DFT results

gallium monosulfide (GaS) (space group R-3m), (0001) plane strained biaxially by -2.4% | LDA | volume 19.9 Å³/atom; vs measured: unstrained GaS (P63/mmc): volume 21.57 Å³/atom (diffraction)
intermetallic Na2TlIn (space group F-43m) | PBE+D3(BJ) | volume 24.9 Å³/atom
rock-salt SiC (space group Fm-3m) | LDA | volume 8.0 Å³/atom; vs measured: SiC (R3m): volume 10.33 Å³/atom (diffraction)
PdIr3Ge2Si2 (space group Pm) | SevenNet-l3i5 (machine-learned potential) | volume 15.2 Å³/atom
Pd3AlPb2Br2 (palladium aluminum lead bromide) (space group Imm2) | rev-vdW-DF2 | volume 24.4 Å³/atom
Ga2Al2As3Bi (space group Pm), (001) plane strained biaxially by +1.5% | PET-OMat-S (machine-learned potential) | volume 26.7 Å³/atom
YAgGe (space group P-62m), -1% uniaxial strain along [11-20] | r2SCAN | volume 20.5 Å³/atom
TiFe (space group Pm-3m) | PBEsol | volume 12.4 Å³/atom; vs measured: volume 13.18 Å³/atom (diffraction)
Sc7InN8 (scandium indium nitride) (space group C2/m), +2.25% [010] uniaxial strain | PET-OMAD-S (machine-learned potential) | volume 11.5 Å³/atom
MoSnS4 (molybdenum tin sulfide) (space group P-6m2) | PBE+D3(BJ) | volume 19.4 Å³/atom
MoTaSe2Te2 (space group P3m1) | rev-vdW-DF2 | volume 23.7 Å³/atom
SnGeSiCO8 (space group Imm2) | SevenNet-l3i5 (machine-learned potential) | volume 12.8 Å³/atom
Ga3Al2Sb5 (gallium aluminum antimonide) (space group R3m), at 6 GPa | PET-OMat-S+D3(BJ) (machine-learned potential) | volume 26.4 Å³/atom
Cd4ZnSe5 (cadmium zinc selenide) (space group I-4m2), +0.8% [001] uniaxial strain | r2SCAN | volume 27.6 Å³/atom
MgSn3O4 (magnesium tin oxide) (space group Pm), at 2 GPa | PBE | volume 18.6 Å³/atom
TiMoP (titanium molybdenum phosphide) (space group Pmn21) | PET-MAD-S 1.6 (machine-learned potential) | volume 14.3 Å³/atom
silicon dioxide (SiO2) (space group Cmce), +1% [010] uniaxial strain | PBEsol | volume 17.5 Å³/atom; vs measured: unstrained SiO2 (P3221): volume 12.57 Å³/atom (diffraction)
AgCu2Ge (silver copper germanide) (space group F-43m), at 6 GPa | MS2 | volume 13.4 Å³/atom
In2GaAlAs4 (indium gallium aluminum arsenide) (space group P3m1) | GFN1-xTB (tight binding) | volume 24.7 Å³/atom
intermetallic GaTa (space group P63/mmc) | r2SCAN | volume 21.9 Å³/atom
intermetallic NbW2Mo (space group P4mm) | PET-OMat-S (machine-learned potential) | volume 16.5 Å³/atom
Zn2STe (space group P-4m2) | Stillinger-Weber (force field) | volume 24.2 Å³/atom
simple cubic elemental bismuth | rVV10 | volume 35.6 Å³/atom; vs measured: Bi (R-3m): volume 35.38 Å³/atom (diffraction)
zinc-blende hafnium monocarbide | MACE-MPA-0 (machine-learned potential) | volume 16.0 Å³/atom
rock-salt scandium mononitride | SevenNet-l3i5 (machine-learned potential) | volume 11.5 Å³/atom; vs measured: volume 11.39 Å³/atom (diffraction)
intermetallic Ta4MnZn3Al4 (space group Amm2) | PBE | volume 15.2 Å³/atom
alpha-beryllium dichloride (space group Ibam) | CHGNet 0.3.0+D3(BJ) (machine-learned potential) | volume 21.1 Å³/atom; vs measured: volume 22.58 Å³/atom (diffraction)
intermetallic NaZn13 (space group Fm-3c) | SevenNet-l3i5 (machine-learned potential) | volume 16.6 Å³/atom; vs measured: volume 16.55 Å³/atom (diffraction)
ZrTiSn2Se8 (zirconium titanium tin selenide) (space group P2/m) | PBE+D3(BJ) | volume 24.2 Å³/atom
Pb2MoO5 (space group C2/m), +2% uniaxial strain along [100] | PBEsol | volume 17.3 Å³/atom; vs measured: unstrained Pb2MoO5 (C2/m): volume 17.19 Å³/atom (293 K, diffraction)
CdMn2ZnTe4 (space group R3m), +1.6% uniaxial strain along [11-20] | SevenNet-l3i5 (machine-learned potential) | volume 32.6 Å³/atom
příbramite (CuSbSe2) (space group Pnma), -2% biaxial strain in the (010) plane | PET-OMAD-S (machine-learned potential) | volume 22.6 Å³/atom